CrB-type YSi [Cmcm, no. 63], -4.5% uniaxial strain parallel to [010] by r²SCAN → volume 21 Å³ per atom
LiO [C2/m] by PET-OMat-S+D3(BJ) (machine-learned potential) → volume 9 Å³ per atom; vs measured: LiO (P63/mmc): volume 8.47 Å³/atom (diffraction)